Calculated properties

Task: estimate the r2SCAN result for PbTiF6 (R-3m).
Answer: volume 13.2 Å3/atom

Q: What does PBE give for BeTiB (Imma, no. 74)?
A: The volume is 9.9 Å3/atom.

Task: estimate the r2SCAN result for Sn (Fm-3m, no. 225).
Answer: volume 27.3 Å3/atom
Experimentally, Sn (I41/amd) has a volume of 27.06 Å³/atom (298 K, diffraction).

Q: What does r2SCAN+rVV10 give for Bi3SbBrCl3 (C2/m)?
A: The volume is 31.9 Å3/atom.

Q: What does PBE give for Mg2Zr3Bi3 (P63/mcm)?
A: The volume is 24.5 Å3/atom.

Task: estimate the r2SCAN result for HgInAlS4 (I-4).
Answer: volume 24.8 Å3/atom

Q: What does r2SCAN+rVV10 give for Cs2S2 (Immm, no. 71)?
A: The volume is 41.5 Å3/atom.
When it is measured, the volume is 43.97 Å³/atom (diffraction).

Q: What does PBEsol give for MgIr2Si2 (I4/mmm)?
A: The volume is 15.7 Å3/atom.